First-principles data

Experimentally, TiO2 (I41/amd) has a volume of 11.37 Å³/atom (298 K, diffraction). At the HSE level, anatase TiO2 (I4_1/amd, no. 141) shows a V/N of 11 Å³ per atom. According to r²SCAN+SOC, monoclinic HfPd5 (P2/m, no. 10) has a V/N of 16 Å³ per atom. At the GGA-PBEsol level, tetragonal TiNi5P (P4/mmm, no. 123) shows a V/N of 11 Å³ per atom. At the GGA-PBEsol level, BaCdIn3 (I-4m2) (+1% uniaxial strain along [100]) shows a V/N of 28 Å³ per atom. At the r²SCAN level, EuMg6In2 (P4/mmm) shows a V/N of 25 Å³ per atom. At the HSEsol level, cubic TiRh7 (Fm-3m, no. 225) (+2% (001) biaxial strain) shows a V/N of 14 Å³ per atom. At the r²SCAN-L level, TaRh2Ni (P4/mmm) shows a V/N of 14 Å³ per atom. At the MS-B86bl level, rhombohedral Cu3Te2 (R32, no. 155) shows a V/N of 19 Å³ per atom.